DFT results

CaIn2S4 (space group R3m, rhombohedral) by PET-OMAD-S+D3(BJ) (machine-learned potential) → volume 24.5 Å³/atom; vs experiment: CaIn2S4 (Fd-3m): volume 22.33 Å³/atom (diffraction)
Ba3SiAlSn2 (space group Imm2, orthorhombic) by DFT-PBEsol → volume 33.1 Å³/atom
KH2PO3S (space group Cm, monoclinic) by DFT-r2SCAN → volume 14.2 Å³/atom; vs experiment: volume 14.40 Å³/atom (293 K, diffraction)
Y6Fe4AgAu (space group I4/mmm, tetragonal) by DFT-HSE06 (remark: doubtful: it relaxed to a cell whose proportions differ from the given one's by over 8%) → volume 23.2 Å³/atom
Al4GaSb5 (space group I-4, tetragonal) by PBEsol+D3 → volume 29.1 Å³/atom
Mo4Ru3Ni3 (space group P3m1, trigonal) by DFT-PBEsol → volume 13.5 Å³/atom
Ta2Ru (space group C2/m), +2.4% uniaxial strain along [100] by PET-OMat-S (machine-learned potential) → volume 17.0 Å³/atom
Hf3ZrPd4Ge4 (space group Pm, monoclinic), under biaxial strain of -1% in the (001) plane by DFT-HSE06 → volume 16.6 Å³/atom
InAl4PSb4 (space group I-4, tetragonal) by DFT-HSE06 → volume 28.2 Å³/atom
Co2Pt7 (space group P-31m, trigonal) by DFT-PBEsol → volume 14.2 Å³/atom
AuSi4Sb2 (space group C2/m, monoclinic) by DFT-PBEsol → volume 21.1 Å³/atom
Cd2HgSe3 (space group I4/mmm, tetragonal) by SevenNet-l3i5 (machine-learned potential) → volume 24.1 Å³/atom